Formula & Space group & Case & Theory & Cell volume per atom [Å3/atom] & lab value \\
\hline
LiNbO3-type FeScO3 & - & - & HSE & 10.8 & - \\
Cu2MgGeTe4 & I-42m & - & HSEsol & 27.7 & - \\
ErBi3O6 & #148 & - & HSE & 17.3 & - \\
Sc7HfMo12O48 & #1 & - & r²SCAN & 18.3 & - \\
Lu5Se2S5 & C2/m & - & r²SCAN & 22.2 & - \\
CsZnF4 & #123 & - & r²SCAN & 16.3 & - \\
Ba2FeO4 & #14 & - & r²SCAN & 16.9 & - \\
beta-tin tetraborate & - & - & HSE & 8.5 & - \\
Ti3Sb4O12 & #37 & - & HSE & 13.7 & - \\
Ba4Cu2Sc2O9 & #69 & - & r²SCAN & 16.0 & - \\
Sr2MnCl6 & #14 & - & r2SCAN+U & 25.9 & - \\
Y4CI5 & #12 & - & r2SCAN+rVV10 & 30.4 & - \\
ordered Sc0.5Al0.5N & #26 & - & r²SCAN & 12.1 & - \\
La6Ir2Ag & #162 & - & r²SCAN & 36.0 & - \\
bixbyite indium(III) oxide & - & spin polarization neglected & r2SCAN+rVV10 & 13.0 & In2O3 (Ia-3): volume 12.94 Å³/atom (diffraction) \\
C15b GdMgNi4 & - & - & r²SCAN & 14.1 & - \\
Nd3SbO7 & Cmcm & - & r²SCAN & 14.6 & - \\
Sr8Pd23AuO32 & #119 & - & r²SCAN & 12.5 & - \\
Cu3Te2 & #11 & - & r²SCAN & 19.9 & - \\
Zr3SiO & Cmcm & - & r²SCAN & 16.5 & - \\
Cr3Si4 & I4/mmm & - & r²SCAN & 11.6 & - \\
Na2GaBO4 & I-4 & no spin & r²SCAN & 10.6 & - \\
ScHfSb & #139 & - & r2SCAN+rVV10 & 22.4 & - \\
Mo32Si16S & #121 & spin polarization neglected & r²SCAN & 14.5 & - \\
Tm5S7 & #12 & - & r²SCAN & 21.7 & - \\
Sc7In8TiSe16 & #12 & - & HSEsol & 24.5 & - \\
ZrNb4 & C2/m & - & r²SCAN & 18.9 & - \\
Ta4ZnB & #124 & - & r²SCAN & 15.0 & - \\
Sr11Bi10 & #71 & - & r2SCAN+rVV10 & 36.0 & - \\
wurtzite zinc telluride & - & - & r²SCAN & 28.6 & volume 27.59 Å³/atom (diffraction) \\
HfRhGa2 & #107 & - & r²SCAN & 16.2 & - \\
ScNiP & #62 & - & GGA-PBEsol & 13.5 & - \\